First-principles data

formula & symmetry & system & functional & remark & result & observed \\
\hline
NiAs-type vanadium monophosphide & - & - & r2SCAN+rVV10 & - & net moment 0.00 μB per atom & - \\
NbV$_{2}$(211) & Fd-3m, no. 227 & - & r2SCAN & - & surface energy 2.81 J/m² & - \\
Sr3Ga3Ge2SbO14 & P321 & - & an estimate of Ce³⁺'s light (PBEsol ΔSCF and a learned potential's force constants, scaled to measurement) & - & estimated energy of Ce³⁺'s 5d-4f emission 2.95 eV & - \\
Li$_{5}$Mn$_{2}$Fe$_{3}$O$_{10}$ & P-1, no. 2 & - & r2SCAN+U & - & energy of formation -2.00 eV per atom & - \\
AgFe$_{8}$Ga$_{7}$Te$_{8}$O$_{48}$ & P312, no. 149 & - & HSE06 & the magnetic order is undecided & net moment 0.25 μB per atom & - \\
A15 Nb$_{3}$Ir(100) & - & - & r2SCAN & - & adsorption energy of whole H2O in r2SCAN -0.97 eV & - \\
MoSi15F64 & P-43m & (111) surface & r2SCAN+rVV10 & - & surface energy 0.13 J/m² & - \\
1T-rhodium ditelluride & P-3m1, no. 164 & - & r2SCAN+D4 & - & density 8.24 g/cm³; energy above competing phases 39 meV/atom; states at Fermi level 0.53 per eV per atom & density = 8.26 g/cm³ (X-ray density) \\
Fe$_{2}$(CH$_{4}$N$_{2}$S)$_{2}$(NO)$_{4}$(S$_{2}$O$_{3}$) & P-1, no. 2 & - & r2SCAN+rVV10 & - & volume 12.3 Å³ per atom & volume = 12.80 Å³/atom (100 K, diffraction) \\
dmitryivanovite (calcium monoaluminate) & - & - & r2SCAN+rVV10 & - & volume 12.3 Å³ per atom & volume = 12.76 Å³/atom (diffraction) \\
B2 ScRu(210) & - & - & r2SCAN & - & work function 3.68 eV & - \\
SrPd2Si2 & I4/mmm & (001) surface & r2SCAN & - & surface energy 1.14 J/m² & - \\
LaAg$_{2}$Bi$_{2}$ & Cmcm, no. 63 & - & r2SCAN & - & bulk modulus 61 GPa & - \\
Ca$_{2}$CuAg & Amm2, no. 38 & - & r2SCAN, harmonic & - & lowest optical phonon at Γ (negative if imaginary) by r2SCAN 98 cm⁻¹; highest phonon at Γ without the LO shift by r2SCAN 191 cm⁻¹; lowest phonon among the waves that double the cell (negative if imaginary) by r2SCAN 51 cm⁻¹; most imaginary phonon (negative, or 0 if there is none) by r2SCAN 0 cm⁻¹; top of the phonon spectrum by r2SCAN 191 cm⁻¹; mean phonon frequency by r2SCAN 120 cm⁻¹ & - \\
Nd$_{2}$FeCo$_{17}$Si$_{8}$ & Fmmm, no. 69 & - & r2SCAN & - & energy of formation -0.38 eV per atom & - \\
perovskite TbVO$_{3}$ & Pnma, no. 62 & - & r2SCAN+U & 4f levels left out & computed band gap once filled with Li 2.60 eV & - \\
HfRhGe(210) & Pnma, no. 62 & - & r2SCAN & - & adsorption energy of H2O by r2SCAN -1.08 eV; adsorption energy of NH3 by r2SCAN -1.36 eV; adsorption energy of H2O less that of NH3 by r2SCAN 0.276 eV & - \\
wolframite indium orthotantalate & - & - & r2SCAN+rVV10 & - & computed band gap 4.27 eV & - \\
Cu$_{3}$PTe$_{4}$ & I-42m, no. 121 & neutral Cu vacancy ($\mathrm{V_{Cu}}$), Cu-rich regime & r2SCAN+rVV10 & - & defect formation energy 0.07 eV & - \\
YZrN$_{2}$ & R-3m, no. 166 & - & revTPSS & - & volume 13.1 Å³ per atom & - \\
Sc$_{4}$As$_{3}$Te(201) & Cmmm, no. 65 & - & r2SCAN & - & surface energy 0.61 J/m² & - \\
Ag13Zn2 & P-1 & - & r2SCAN & - & density 9.86 g/cm³; energy above competing phases 48 meV/atom; cohesive energy 2.65 eV/atom; states at Fermi level 0.28 per eV per atom & - \\
MnCr2O4 & Fd-3m & (100) surface & r2SCAN+U+rVV10 & - & ionization potential 4.89 eV & - \\
Li2HgSBr2 & Cmc2_1 & - & HSE06+D3 & - & computed least direct gap 4.67 eV; computed band gap with spin-orbit coupling 4.55 eV; density 4.68 g/cm³; energy above competing phases 43 meV/atom & - \\